Simulation summary

disilicon dinitride oxide (Si2ON2) (Cmc21, #36) by DFT (r2SCAN) -> frequency-pressure slope of the highest phonon mode 3.7 cm-1/GPa, mode Grüneisen parameter γ(ω_max) 0.46, B0 135 GPa
inverse spinel dicobalt titanate (Imma, #74) by r2SCAN+U and HSE06 -> highest longitudinal-optic (LO) polar mode frequency 736 cm⁻¹
CuGeO3 (C2/m), at 300 K by r2SCAN+rVV10 -> median heat-carrier MFP 33 nm, median group velocity of heat-carrying phonons 2.8 km s⁻¹, thermal-conductivity-weighted median phonon lifetime 11 ps
Ba2GeS4 (Pnma, #62) by r2SCAN+rVV10 -> volume per atom 27 Å³/atom; vs measured: volume = 26.92 Å³/atom (diffraction)